First-principles data

At the HSE06+D3 level, NbMn2 in P63/mmc shows a volume per atom of 15.5 Å³/atom.

At the B3LYP level, oldhamite (CaS) shows a volume per atom of 23.8 Å³/atom. Experimentally, CaS (Fm-3m) has a volume of 23.03 Å³/atom (diffraction).

At the r²SCAN+U level, inverse spinel Fe2MgO4 in Imma shows a volume per atom of 10.5 Å³/atom. In experiments on Fe2MgO4 (P4122), the volume is 9.98 Å³/atom (diffraction).

According to PBE+D3, tetragonal NdO4V in I4_1/amd has a volume per atom of 14.6 Å³/atom. Experiment gives NdO4V (I41/amd) a volume of 14.39 Å³/atom (diffraction).

At the MACE-MPA-0 (a learned potential that was trained on PBE), at its own relaxed structure and not DFT's level, L21 AlNbNi2 shows a volume per atom of 13.5 Å³/atom.

According to revTPSS, paraelectric CsH2O4P has a volume per atom of 15.2 Å³/atom. As measured, it has a volume of 14.67 Å³/atom (diffraction).

According to rVV10, α-BeO4S has a volume per atom of 11.6 Å³/atom. As measured, it has a volume of 11.59 Å³/atom (diffraction).

According to LAK, tetragonal Br5CsPb2 in I4/mcm has a volume per atom of 36.1 Å³/atom.

At the RPBE level, γ′-AlNi3 shows a volume per atom of 11.7 Å³/atom.

At the r²SCAN+D3 level, claudetite (As2O3) shows a volume per atom of 15.5 Å³/atom. When it is measured, the volume is 16.34 Å³/atom (298 K, diffraction).

At the RPBE level, fcc Cs shows a volume per atom of 132.2 Å³/atom. In experiments on Cs (Im-3m), the volume is 110.45 Å³/atom (5 K, diffraction).

According to PBEsol, orthorhombic LaTe3 in Cmcm has a volume per atom of 31.4 Å³/atom.

At the revPBE+D3 level, orthorhombic GaS9SbSm4 in Aea2 shows a volume per atom of 21.9 Å³/atom. As measured, it has a volume of 22.52 Å³/atom (293 K, diffraction).

According to r²SCAN+U, V6O13 in C2/m has a volume per atom of 11.4 Å³/atom. Experimentally, it has a volume of 11.49 Å³/atom (diffraction).

At the revPBE level, monoclinic Ni3Ta shows a volume per atom of 12.6 Å³/atom. In the lab, Ni3Ta (Pmmn) shows a volume of 12.22 Å³/atom (diffraction).

According to BLYP, YGa in Cmcm has a volume per atom of 25.0 Å³/atom. Experiment gives it a volume of 23.79 Å³/atom (diffraction).

According to revPBE, orthorhombic CsTe3TmZn in Cmcm has a volume per atom of 39.0 Å³/atom. As measured, CsTe3TmZn (Cmcm) has a volume of 34.86 Å³/atom (153 K, diffraction).

According to r²SCAN+D3, NaSb in P21/c has a volume per atom of 28.8 Å³/atom. As measured, NaSb (P21/c) has a volume of 29.80 Å³/atom (diffraction).

At the AM05 level, Mg2Si in Fm-3m shows a volume per atom of 21.1 Å³/atom. Experiment gives it a volume of 21.22 Å³/atom (diffraction).

At the r²SCAN+rVV10 level, monoclinic Bi2O3 shows a volume per atom of 16.3 Å³/atom. Experiment gives Bi2O3 (P21/c) a volume of 16.51 Å³/atom (diffraction).

At the BEEF-vdW level, orthorhombic Eu3In2P4 in Pnnm shows a volume per atom of 26.1 Å³/atom. When it is measured, the volume is 25.59 Å³/atom (90 K, diffraction).

At the HSE06 level, Cs2SO4 in Pnma shows a volume per atom of 20.8 Å³/atom. In experiments on Cs2SO4 (Pnma), the volume is 20.13 Å³/atom (diffraction).

At the LDA level, AsSeI in P21/c shows a volume per atom of 26.9 Å³/atom. Measurements on it find a volume of 30.09 Å³/atom (diffraction).

At the r²SCAN+rVV10 level, rhombohedral Br8Nb3 in R-3m shows a volume per atom of 25.8 Å³/atom. In the lab, Br8Nb3 (R-3m) shows a volume of 25.64 Å³/atom (diffraction).